PBEsol run on tetragonal RuPtAgAl (No. 131) finished: density of states N(E) averaged over approximately E_F ± 0.4 eV = 0.959 states/eV per atom, configurational energy (F-43m ordering taken as zero) = 6.794 meV/atom
r²SCAN run on BaSr2Sn3O9 (P4/mmm), +2.4% uniaxial strain along [110] finished: average transverse strain = -0.559 %
PET-OMat-S (machine-learned potential) run on HfVO4 (Cm) (remark: without LO-TO splitting) finished: ω_max(Γ) = 860 cm^-1
PBE run on CdSn4SeTe4 (I4mm) finished: mean atomic volume = 31.1 Å³/atom
GW (G₀W₀@PBE) run on cubic ordered Ge0.125Si0.875 (No. 215), -1.5% biaxial strain in the (001) plane finished: computed lowest direct bandgap = 0.720 eV
PET-OMAD-S (machine-learned potential) run on rhombohedral GaAlAsSb (No. 160) finished: mean atomic volume = 25.6 Å³/atom
EAM (force field) run on orthorhombic WMo2 (No. 69), -1.5% biaxial strain in the (001) plane finished: softest optical mode frequency at q = 0 (negative if unstable) = 119.9 cm^-1
LDA run on δ-hafnium(III) nitride finished: c44 = 126.4 GPa, Hill-averaged Poisson ratio = 0.261, aggregate compressional wave velocity V_P = 6.160 km/s, speed of sound (shear waves, polycrystal) = 3.505 km/s, θ_D from the mean sound velocity = 519.5 K [observed: C44 150 GPa (rock salt), Poisson's ratio 0.28 (sound velocity), Debye temperature 291 K (NaCl type, 298 K, diffraction, X-ray Debye-Waller factors)]
PBE run on orthorhombic Ti4CN3 (No. 47) finished: density of states N(E) averaged over approximately E_F ± 0.2 eV = 0.387 states/eV per atom
PBEsol run on tetragonal MnFe6Ni (No. 123) finished: density ρ = 8.540 g/cm^3, mean nearest-neighbor separation = 2.418 Å, unit-cell parameter a = 3.961 Å, cell length c = 5.560 Å, Ni-site bond length averaged over the 8 nearest neighbours = 2.424 Å
PBEsol run on orthorhombic BaSrZr2O6 (No. 25), -1.5% uniaxial strain along [010] finished: longest Sr–neighbour distance in the first coordination sphere = 3.245 Å, average transverse strain = 0.382 %
PET-OMAD-S (machine-learned potential) run on orthorhombic Na3PS2Se2 (No. 42) finished: formation energy = -0.82 eV/atom
PET-OMAD-S (machine-learned potential) run on defect chalcopyrite zinc indium selenide finished: G_VRH = 17.89 GPa, VRH Young's modulus = 45.47 GPa, c11 = 46.32 GPa, c12 = 27.46 GPa, c13 = 25.35 GPa, c33 = 48.13 GPa
CHGNet 0.3.0+D3(BJ) (machine-learned potential) run on GaTe, sheet (remark: without LO-TO splitting) finished: ω_max(Γ) = 193 cm^-1
PBE run on corundum-type diindium trioxide, +2% biaxial strain in the (0001) plane, other dimensions held finished: mean nearest-neighbor separation = 2.192 Å, shortest In–neighbor distance in the first coordination shell = 2.192 Å, longest In–neighbour distance in the first coordination sphere = 2.317 Å
PET-MAD-S 1.6 (machine-learned potential) run on hexagonal rubidium chloride (No. 194) finished: softest optical mode frequency at q = 0 (negative if unstable) = 43.49 cm^-1